Computed values

double perovskite Cs2AgInBr6 (space group Fm-3m) / r2SCAN / computed bandgap: 0.55 eV; vs lab value: optical gap 2.36 eV (powder, diffuse reflectance)